Calculated properties

Compound, Space group, Case, Functional, Remark, Result, lab value
MoS4Se2Sn2, "C2/m, monoclinic", biaxially strained by +2% in the (001) plane, r2SCAN+rVV10, -, longest Se bond length in the first coordination shell 2.697 Å; out-of-plane strain ε_⊥ for the (001) orientation -2.389 %, -
C5H6O2, P21/c, at 3 GPa, PET-OMAD-S+D3(BJ) (machine-learned potential), without LO-TO splitting, highest-frequency Γ mode without LO–TO splitting 3136 cm-1, -
chromium(II) sulfide, "P6_3/mmc, hexagonal", at the lattice parameters of CrSe, DFT (PBEsol), doubtful, average Fermi velocity 3.138 10⁵ m/s, -
hafnium pentatelluride, "Cmcm, orthorhombic", -4.5% axial strain in the [100] direction, rev-vdW-DF2, -, cell volume per atom 32.3 Å³ per atom, unstrained HfTe5 (Cmcm): volume = 32.95 Å³/atom (diffraction)
Cs2InCrCl6, Fm-3m, -, r2SCAN+rVV10, not the ground state, magnetic moment 0.30 μB/atom, -
ordered ZrS0.5Se1.25Te0.25, "P3m1, trigonal", "+1.5% equibiaxial strain in (0001), other strain components zero", sX-LDA, -, calculated E_gap 0.00 eV, -
AlBa4Zn2, "R-3m, rhombohedral", -, DFT (PBEsol), -, cell volume per atom 36.7 Å³ per atom, -
In3Pt2, "P-3m1, trigonal", -1% axial strain in the [11-20] direction, DFT (r2SCAN), doubtful, strain energy 0.564 meV/atom, -